First-principles data

Task: estimate the r2SCAN+rVV10 result for bismuth disulfide (space group C2/m, No. 12).
Answer: K0 38 GPa
Measurements on it find a bulk modulus of 35.5 GPa (monoclinic high-pressure phase, powder XRD in diamond anvil cell).

Q: What does r2SCAN+rVV10 give for BNO4 (space group P21)?
A: The formation energy is -1.14 eV per atom.

Task: estimate the r2SCAN+rVV10 result for AlVSeS3 (space group P1, No. 1) (remark: the magnetic order is undecided).
Answer: maximum atomic magnetic moment μ_max 2.29 μB and saturation magnetic polarisation Js 0.02 T

Task: estimate the DFT-r2SCAN result for YAgO2 (space group P6_3/mmc, No. 194).
Answer: modulus of elasticity in shear 31 GPa and modulus of elasticity in tension 84 GPa

Q: What does r2SCAN+rVV10 give for FeCN3H6Se2 (space group P-1, No. 2)?
A: The ρ_calc is 2.75 g/cm³, the ΔE vs. competing phases is 9 meV/atom and the E_coh per atom is 3.91 eV per atom.

Q: What does DFT-r2SCAN give for Ca3LaMn2Ge2O12 (space group P-1, No. 2)?
A: The formation energy is -2.64 eV per atom.

Q: What does r2SCAN+rVV10 give for YVO4 (space group I41/amd)?
A: The modulus of elasticity in shear is 53 GPa and the modulus of elasticity in tension is 142 GPa.
As measured, it has a Young's modulus of 133 GPa.

Task: estimate the r2SCANh result for Lu2CuFeO5 (space group R3m, No. 160).
Answer: theoretical bandgap 1.81 eV

Q: What does r2SCAN+rVV10 give for SrInRuO5 (space group P2_12_12_1, No. 19)?
A: The net spin moment is 0.00 μB/atom.

Task: estimate the DFT-r2SCAN result for Ru4B (space group P-3m1).
Answer: volume 12.3 Å³ per atom

Task: estimate the DFT-r2SCAN result for PtBe2B2 (100) (space group Aea2, No. 41).
Answer: γ_surf 1.94 J m⁻²

Q: What does DFT-r2SCAN give for Ru6Si (space group Cmcm, No. 63)?
A: The formation energy is -0.16 eV per atom.

Task: estimate the DFT-r2SCAN result for MgInO2 (space group I4/mmm).
Answer: volume 14.0 Å³ per atom

Q: What does the learned potential PET-MAD, at its own relaxed structure and not DFT's give for γ-Ge3N4 (space group Fd-3m)?
A: The mean atomic volume of the MLFF-optimized structure is 9.87 Å³ per atom, the ML-potential energy of formation for structures optimised with the same potential is -0.043 eV per atom and the MLIP energy above competing phases (MLIP-relaxed structures) is 113 meV/atom.
In experiments on Ge3N4 (phase not stated), the formation enthalpy is -15.1 kcal/mol, or -0.0935 eV/atom (298 K).

Q: What does r2SCAN+rVV10, harmonic give for BaSe (space group Pm-3m)?
A: The lowest Γ-point optical phonon frequency (r2SCAN, negative if imaginary) is 87 cm-1, the largest vibrational wavenumber at the Brillouin-zone centre (r2SCAN, LO shift omitted) is 87 cm-1, the lowest cell-doubling phonon frequency (r2SCAN, negative if imaginary) is 15 cm-1, the largest imaginary phonon frequency (r2SCAN, given as negative, 0 if none) is 0 cm-1, the phonon cutoff frequency from r2SCAN is 171 cm-1 and the average phonon frequency (r2SCAN) is 91 cm-1.
Experiment gives BaSe (Fm-3m) a highest zone-centre phonon of 100 cm⁻¹ (infrared reflection TO mode).

Task: estimate the DFT-r2SCAN result for LaMn2Al2 (space group I4/mmm, No. 139).
Answer: formation energy -0.29 eV per atom

Q: What does DFT-r2SCAN give for Sr3O2 (space group I4/mmm, No. 139)?
A: The ρ_calc is 4.40 g/cm³, the ΔE vs. competing phases is 160 meV/atom, the E_coh per atom is 4.43 eV per atom and the density of states at the Fermi energy is 0.06 per eV per atom.

Q: What does DFT-r2SCAN give for BaSr2Mn4Cd2As4 (space group I4/mmm, No. 139)?
A: The net spin moment is 0.00 μB/atom.

Q: What does r2SCAN+rVV10 give for LuMgTiH7 (space group Pm, No. 6)?
A: The maximum atomic magnetic moment μ_max is 0.53 μB, the saturation magnetic polarisation Js is 0.00 T and the spin polarization ratio at the Fermi energy (absolute value) is 1 %.

Task: estimate the DFT-r2SCAN result for VNi6Si (space group P4/mmm, No. 123).
Answer: volume 10.6 Å³ per atom

Task: estimate the r2SCAN+rVV10 result for ZnMnCrTe3 (space group P3m1, No. 156).
Answer: volume 25.2 Å³ per atom

Task: estimate the DFT-r2SCAN result for BaMnSbSe4 (space group P-1).
Answer: net spin moment 0.00 μB/atom

Task: estimate the r2SCAN+rVV10 result for TiMnAuP (space group Cm, No. 8).
Answer: formation energy -0.78 eV per atom

Task: estimate the r2SCAN+rVV10 result for Pt2CrO7 (space group P6_3mc, No. 186).
Answer: net spin moment 0.00 μB/atom

Task: estimate the DFT-r2SCAN result for Cr3W2O15 (space group I-4, No. 82).
Answer: net spin moment 0.00 μB/atom

Task: estimate the DFT-HSE06 result for iron orthosilicate (space group I-42d, No. 122).
Answer: net spin moment 0.00 μB/atom

Q: What does DFT-r2SCAN give for Nb5O6 (space group P4/mmm)?
A: The ρ_calc is 6.44 g/cm³, the ΔE vs. competing phases is 132 meV/atom, the E_coh per atom is 6.73 eV per atom and the density of states at the Fermi energy is 0.28 per eV per atom.

Q: What does r2SCAN+rVV10 give for LaCuSiTe4 (space group Ama2, No. 40)?
A: The net spin moment is 0.00 μB/atom.

Task: estimate the r2SCAN+rVV10 result for VSI (201) (space group C2/m, No. 12).
Answer: γ_surf 0.25 J m⁻²

Q: What does DFT-r2SCAN give for Y3Rh2Sb3 (space group R-3m, No. 166)?
A: The volume is 23.7 Å³ per atom.

Q: What does DFT-r2SCAN give for SrMo8O12 (210) (space group P4/mnc, No. 128)?
A: The γ_surf is 1.57 J m⁻².

Task: estimate the r2SCAN, by a search for non-collinear orders result for Mn3Pd (space group P6_3/mmc, No. 194).
Answer: net magnetisation with non-collinear spins allowed 0.00 μB per formula unit